GW (G0W0@PBE) gives trigonal ordered Mg<sub>0.5</sub>Zn<sub>0.5</sub>O (P3m1) (+2.4% biaxial strain in the (0001) plane) a calculated band-gap energy of 3.3 eV. In the lab, Mg0.5Zn0.5O (alloy) shows a band gap of 4.5 eV (film).

rigid-ion Morse (force field) predicts that Ba2ZrTiO6 (P4/mmm) has a lowest optical phonon frequency at Γ (imaginary shown as negative) of 105.3 1/cm.

PW91 gives hexagonal Cu<sub>3</sub>PAs (P-6m2) a density of states within about 0.2 eV of the Fermi energy of 0.749 states/eV per atom.

PBE+D3(BJ) gives orthorhombic bismuth selenide bromide (Pnma) (-1.6% uniaxial strain along [100]) a length of lattice vector a of 8.088 Å, a cell length b of 4.107 Å, a cell parameter along the c axis of 10.55 Å, a crystal density of 6.972 g cm⁻³, a mean nearest-neighbour (NN) spacing of 2.866 Å and a distance from bromine to the closest atom in its first coordination shell of 3.079 Å. In the lab, BiSeBr (Pnma) shows a = 8.214, b = 4.108, c = 10.477 Å (powder XRD, on the paper's own axes). In the lab, unstrained BiSeBr (Pnma) shows a density of 6.94 g/cm³ (298 K, X-ray).

MACE-MPA-0 (machine-learned potential) predicts that Ba3PbS4 (Pm-3m) (remark: without LO-TO splitting) has an ω<sub>max</sub>(Γ) of 170 1/cm.

LDA gives WMoSTe3 (Imm2) (-2% biaxial strain in the (010) plane) a calculated band-gap energy of 0.4 eV.

PBE0@PBE predicts that SrF2 (Pnma) has a calculated band-gap energy of 9.9 eV.

r2SCAN gives monoclinic Pd<sub>3</sub>LaN<sub>2</sub>I<sub>2</sub> (Cc) a density of states within about 0.4 eV of the Fermi energy of 0.332 states/eV per atom.